Calculated properties

We ran TM on BeHg2ZnTe4 (R3m, rhombohedral) (remark: doubtful: it includes the strain energy of another functional's geometry) and found that its formation energy from the elements is -0.13 eV atom⁻¹. When PtCo8 (I4/mmm, tetragonal) is calculated with EAM (force field), the bulk modulus B0 is 180 GPa. We ran DFT-PBEsol on Sr3HgSb2O9 (P-3m1, trigonal) and found that its mean density of states in a window of roughly ±0.4 eV centred on EF is 0.179 states/eV per atom. When PtPdHgIn (Pmmm, orthorhombic) (at a pressure of 12 GPa) is calculated with SevenNet-l3i5 (machine-learned potential), the volume per atom is 16.8 Å^3/atom. When Sr2CuN2O8 (C2/m, monoclinic) is calculated with hybrid DFT (HSE06), the highest spin moment of any atom is 0.675 Bohr magnetons and the median optical excitation energy is 12.44 eV. When Ir3Ni (P4/mmm, tetragonal) is calculated with DFT (r2SCAN), the volume per atom is 13.4 Å^3/atom. When ordered Cd0.2Mg0.8S0.4Se0.6 (I-4m2, tetragonal) is calculated with DFT-PBEsol (remark: doubtful), the hole effective mass (harmonic mean over directions) is 0.610 m₀. When Pb3SnTe4 (C2/m, monoclinic) ((001) biaxial strain, ε∥ = +1%, ε⊥ = 0) is calculated with DFT (r2SCAN) (remark: doubtful), the hole effective mass (harmonic mean over directions) is 0.121 m₀. When SrPt2AlGe (P4/nmm, tetragonal) is calculated with hybrid DFT (HSE06) (remark: doubtful: it includes the strain energy of another functional's geometry), the formation energy from the elements is -0.98 eV atom⁻¹. In the lab, LaAuGe (P63mc) shows a volume of 23.45 Å³/atom (diffraction). When LaAuGe (P63/mmc, hexagonal) is calculated with MACE-MPA-0 (machine-learned potential), the volume per atom is 24.6 Å^3/atom. We ran DFT (r2SCAN) on In7Te (Fm-3m, cubic) (remark: doubtful: the k-mesh, or the interpolation on it, may be too coarse) and found that its mean density of states in a window of roughly ±0.2 eV centred on EF is 0.347 states/eV per atom. We ran hybrid DFT (HSE06) on ordered ScTlTe1.75Se0.25 (R3m, rhombohedral) and found that its calculated minimum direct energy gap is 0.940 eV.